Computed values

compound	space group	case	theory	result	experiment
CsKSiF₆	F4̄3m, No. 216	-	HSE06@PBE	calculated smallest direct gap 9.431 eV	-
CrTiN₂	P4/mmm, No. 123	-	SevenNet-l3i5 (machine-learned potential)	energy of formation -1.1 eV per atom	-
InCu₇O₄	C2/m, No. 12	-	PBE	calculated band gap 0.5 eV	-
hcp rhodium	P6₃/mmc, No. 194	+0.8% uniaxial strain along [11-20]	MEAM (force field)	volume 14 Å³ per atom	unstrained Rh (Fm-3m): volume 13.75 Å³/atom (diffraction)